DFT results

crystal; symmetry; system; experiment; functional; remark; result
anatase HfO2; -; -; -; SevenNet-0+D3(BJ) (machine-learned potential); -; frequency of the lowest Γ-point optical mode (negative values denote imaginary frequencies) 105.9 cm⁻¹
orthorhombic AlTaO4; Cmc2_1; under uniaxial strain of -3% in the [001] direction; unstrained AlTaO4 (C2/m): volume 11.73 Å³/atom (diffraction); PET-OMat-S (machine-learned potential); -; V/N 12.0 Å3/atom
V3Mn3Si2; Pm; -; -; MACE-MPA-0 (machine-learned potential); without LO-TO splitting; ω_max(Γ) 340 cm⁻¹
orthorhombic TaVO4; Cmmm; -; -; PW91; -; "DOS near EF (about ±0.2 eV) 0.511 states/eV per atom; spin polarization ratio near the Fermi energy 96.42 %; maximum local spin moment 1.782 μB"